First-principles data

wolframite-type TaGaO4 [#13], Lu incorporated on the Ta sublattice (LuTa), 1 in every 8 substituted / r2SCAN meta-GGA / computed widest band gap in the vicinity of the Fermi level: 3.441 eV / computed ε(lowest unoccupied) − ε(highest occupied): 0.329 eV [measured: undoped TaGaO4 (P2/c): band gap = 4.61 eV (powder, diffuse reflectance)]
ZrGe2N4 [#9] / DFT-LDA / computed widest band gap in the vicinity of the Fermi level: 1.458 eV / computed ε(lowest unoccupied) − ε(highest occupied): 1.458 eV
Ga6As5Sb [#6], neutral interstitial Cu (Cu(i)), 48-atom simulation cell / HSE06 hybrid DFT / computed widest band gap in the vicinity of the Fermi level: 0.706 eV / computed ε(lowest unoccupied) − ε(highest occupied): 0.000 eV
tetragonal InAgSe2 / evGW@r2SCAN / computed widest band gap in the vicinity of the Fermi level: 0.508 eV / computed ε(lowest unoccupied) − ε(highest occupied): 0.508 eV [measured: band gap = 1.18 eV]
Ga2In2PAs3 [#5] / v2-sregTM / computed widest band gap in the vicinity of the Fermi level: 0.625 eV / computed ε(lowest unoccupied) − ε(highest occupied): 0.625 eV
ilmenite CdSnO3 [R-3] / HSE06 hybrid DFT / computed widest band gap in the vicinity of the Fermi level: 2.793 eV / computed ε(lowest unoccupied) − ε(highest occupied): 2.793 eV [measured: band gap = 3.07 eV (ilmenite)]
AgNaCl6 [#2], Br incorporated on the Cl sublattice (BrCl) (3-fold site), 1 in every 24 substituted / DD-r2SCANH / computed widest band gap in the vicinity of the Fermi level: 2.525 eV / computed ε(lowest unoccupied) − ε(highest occupied): 2.105 eV
LuYGe2O7 [#5] / GGA-PBEsol / computed widest band gap in the vicinity of the Fermi level: 3.810 eV / computed ε(lowest unoccupied) − ε(highest occupied): 3.810 eV